Benchmark for BaSn (Cmcm)

Volume. In the lab it is 38.53 Å³/atom (diffraction). Calculations give 40.91 Å³/atom with optB88-vdW, 40.32 Å³/atom with PBE, 41.46 Å³/atom with revPBE, 36.93 Å³/atom with LDA, 38.18 Å³/atom with PET-OMAD-S (machine-learned potential), 40.81 Å³/atom with PET-OMat-S (machine-learned potential), 39.16 Å³/atom with r²SCAN+rVV10, 39.18 Å³/atom with PBE+D3, 40.72 Å³/atom with SevenNet-l3i5 (machine-learned potential), 39.64 Å³/atom with MACE-MPA-0 (machine-learned potential), 39.95 Å³/atom with r2SCAN, 38.11 Å³/atom with PBEsol and 39.95 Å³/atom with mBEEF.